First-principles data

| Formula | Symmetry | System | Method | Remark | Cell volume per atom [Å³/atom] | measured |
|---|---|---|---|---|---|---|
| Cd | P6/mmm | - | LDA | - | 20.3 | Cd (P63/mmc): volume 21.59 Å³/atom (diffraction) |
| Sn3As4 | P63/m | - | rev-vdW-DF2 | - | 33.8 | - |
| NbNiGe2Si2 | C2 | - | PBEsol | - | 14.5 | - |
| Pb2SnTiO6 | Pmm2 | - | PBE | - | 14.9 | - |
| sphalerite-type CdTe | - | - | Stillinger-Weber (force field) | - | 34.0 | volume 34.01 Å³/atom (diffraction) |
| TiMo2PtS8 | P3m1 | ε_biax = +1% in the (0001) plane | GFN1-xTB (tight binding) | doubtful: it relaxed to a cell whose proportions differ from the given one's by over 8% | 17.6 | - |
| Na2GeO3 | Cmc21 | - | PBEsol | - | 13.9 | volume 13.78 Å³/atom (diffraction) |
| BaPbSn2O6 | Amm2 | ε_biax = +2% in the (001) plane | SevenNet-l3i5 (machine-learned potential) | - | 14.9 | - |